At the WC level, ilmenite-type nickel titanate (at 4 GPa) shows a magnetic moment of 0.40 μB per atom. In experiments on NiTiO3 (R-3) at ambient pressure, the saturation moment per atom is 0.446 μB (in a saturating field, 1.5 K, pulsed-field magnetisation).
According to r2SCAN, Co4IrRhSi2 (space group P-4m2) (remark: doubtful: it relaxed to a cell whose proportions differ from the given one's by over 8%) has a magnetic moment of 0.82 μB per atom.
According to PBEsol+SOC, Fe3CoMnNi (space group P4mm) (-0.8% biaxial strain in the (001) plane) has a magnetic moment of 1.80 μB per atom.
At the OFR2 level, Co3Al4 (space group I4/mmm, tetragonal) shows a magnetic moment of 0.39 μB per atom.